DFT results

DFT-LDA gives a nanosheet of LaFAt₂ (R3m) (1-layer slab) an ionization potential of 5.93 eV.
GGA-PBEsol predicts that a substitutional chlorine impurity at the carbon site (ClC) (next to 4 Nb and 1 Ta) in TaNbC₂ (P-3m1) (1/16 substitution) has an electronic DOS in a window of about ±0.4 eV centered on the Fermi energy of 0.385 states/eV per atom.
HSE predicts that MgY₂S₃ (P-3m1) (remark: doubtful) has an electronic DOS in a window of about ±0.2 eV centered on the Fermi energy of 0.224 states/eV per atom.
AM05 gives a (001)-oriented slab of Y₂CoAl₄Ge₂ (ca. 10 Å thick, in the ordered crystal's own setting, outermost Y sites occupied by La) an electronic DOS in a window of about ±0.2 eV centered on the Fermi energy of 0.596 states/eV per atom.
r²SCAN gives Cu₄Zn₂SiGeS₈ (C2) (remark: doubtful: it includes the strain energy of another functional's geometry) a mixing enthalpy with respect to I-4 Cu₂ZnGeS₄ and I-4 Cu₂ZnSiS₄ of 1.145 meV/atom.
r²SCAN+rVV10 predicts that CoPtAl2 (P4/mmm) has an electronic DOS in a window of about ±0.4 eV centered on the Fermi energy of 0.353 states/eV per atom.
HSE gives a (100) slab of K₂HgSeTe (P2₁/m) (15.9 Å thick) a theoretical E_g of 1.70 eV.
DFT-LDA gives a substitutional carbon impurity at the nitrogen site (CN) in a sheet of HfNAt (1/8 substitution) (remark: doubtful) a WF of 5.31 eV.
DFT-LDA gives a (100)-oriented slab of CaScTaIr₂ (roughly 9 Å in thickness, outermost Ir sites occupied by Cu) a total magnetic moment per atom of 0.00 μB per atom.
HSE gives Sr₂Bi₂O₇ (Imma) a theoretical maximum bandgap in the neighbourhood of the Fermi energy of 1.799 eV and a theoretical energy gap between occupied and unoccupied states of 1.799 eV.
rVV10 gives the (001) surface of BaTeSe2 (C2/c) (14.4 Å film) (remark: doubtful: it includes the strain energy of another functional's geometry) a specific surface energy of 0.39 J/m².
M08-HX predicts that a substitutional indium impurity at the tungsten site (InW) in tetragonal WO₃ (P4/ncc) (1/8 substitution) (remark: doubtful: a missing or small moment may come from starting with too little spin, or none) has a theoretical maximum bandgap in the neighbourhood of the Fermi energy of 2.411 eV, a net spin magnetisation per cell of 0.000 Bohr magnetons and a largest single-site spin moment (m_max) of 0.332 Bohr magnetons. In experiments on undoped WO3 (P21/c), the band gap is 2.72 eV.
r²SCAN gives CoIr₂Ni₃GeSi₅ (Pmm2) an average distance between Ir and its 6 nearest neighbours of 2.481 Å.
HSE12 predicts that YURh4B4C2 (Cmmm) has a total magnetic moment per atom of 0.16 μB per atom.
HSE predicts that a (010) slab of Zr₂CoS₄ (Cm) (5.4 Å thick) (remark: doubtful: it includes the strain energy of another functional's geometry) has a specific surface energy of 0.81 J/m².
GGA-PBEsol gives SrMnF6 (R-3m) (remark: doubtful) a directionally averaged hole effective mass (harmonic mean) of 4.964 m_e.
DFT-LDA predicts that a (110) slab of RhCo₄Ga₅ (P4/mmm) (4.1 Å thick) has a total magnetic moment per atom of 0.23 μB per atom.
MS0 predicts that ScRh6Ga5 (Cmmm) (remark: doubtful: it includes the strain energy of another functional's geometry) has a formation enthalpy of -0.86 eV per atom.
OFR2 gives Fe₃Ga₂ (R-3m) an electronic DOS in a window of about ±0.2 eV centered on the Fermi energy of 0.604 states/eV per atom, a spin polarisation of the electronic states near the Fermi level of -34.26 % and a largest single-site spin moment (m_max) of 2.334 Bohr magnetons.
GGA-PBEsol gives a (110) slab of Y₃Cu₂ (Cmmm) (8.5 Å thick) a WF of 3.20 eV.
GGA-PBEsol predicts that a (100) slab of MgLaNO (Pca2₁) (11.4 Å thick) has a specific surface energy of 0.81 J/m².
r²SCAN predicts that a (11-20) slab of MgYNi₂Si₂ (P-3m1) (8.1 Å thick) has an electronic DOS in a window of about ±0.2 eV centered on the Fermi energy of 0.600 states/eV per atom.
GGA-PBEsol gives AgZnPS4 (I-4) an average volume per atom of 21.4 A^3/atom. Experimentally, AgZnPS4 (Pna21) has a volume of 20.59 Å³/atom (diffraction).
HSE gives CaLa₁₃Zr₂ (P4/mmm) (pair in the far arrangement) (remark: doubtful: it includes the strain energy of another functional's geometry) a pair interaction energy (negative = attractive) of -0.212 eV.